orthorhombic ordered PdGe0.5Si0.5 (Pmc21) by MACE-MPA-0 (machine-learned potential) => volume 15.5 Å³/atom
monoclinic TiHf2S6 (C2/m) by rev-vdW-DF2 => volume 20.9 Å³/atom
Pt2SnSi (Pmn21) by PET-MAD-S 1.6 (machine-learned potential) => volume 17.3 Å³/atom
cuprite (Cu2O) by PBE => volume 13.4 Å³/atom [experimental value: volume 12.97 Å³/atom (diffraction)]
CoNiAl (P3m1) by PBEsol => volume 11.4 Å³/atom
trigonal ordered In0.5Ga0.5N (P3m1) by MACE-MPA-0 (machine-learned potential) => volume 13.8 Å³/atom
rhombohedral MgCaGe2Si2 (R3m) by PET-OMat-S (machine-learned potential) => volume 21.7 Å³/atom
trigonal Cd2BaSb2 (P-3m1) by PBE => volume 33.5 Å³/atom
monoclinic AlScO3 (C2/m) by rigid-ion Morse (force field) => volume 10.4 Å³/atom [experimental value: AlScO3 (Pnma): volume 9.30 Å³/atom (293 K, diffraction)]
trigonal NbWSe2Te2 (P3m1) by rVV10 => volume 24.8 Å³/atom
orthorhombic PtZrSi2 (Pmn21) by PBE => volume 16.0 Å³/atom
geversite (PtSb2) by PET-OMat-S (machine-learned potential) => volume 23.4 Å³/atom [experimental value: volume 22.28 Å³/atom (diffraction)]
rhombohedral CdCl2 (R-3m) by r²SCAN+D4 => volume 24.9 Å³/atom [experimental value: volume 24.94 Å³/atom (diffraction)]
tetragonal Al8AsP3Sb4 (I-4m2) by PBEsol => volume 24.9 Å³/atom
trigonal WMo3Cr4N8 (P-3m1) by PET-OMat-S (machine-learned potential) => volume 9.3 Å³/atom
hexagonal Nb3Al3N8 (P-6) by LDA => volume 13.6 Å³/atom